Simulation summary

| Formula | Symmetry | Theory | Atomic volume [A^3/atom] | experimental value |
|---|---|---|---|---|
| SnPd2Li | Fm-3m, #225 | DFT-LDA | 15.0 | volume 15.36 Å³/atom (diffraction) |
| TiZrBa2Se6 | Pmm2, #25 | DFT-LDA | 26.0 | - |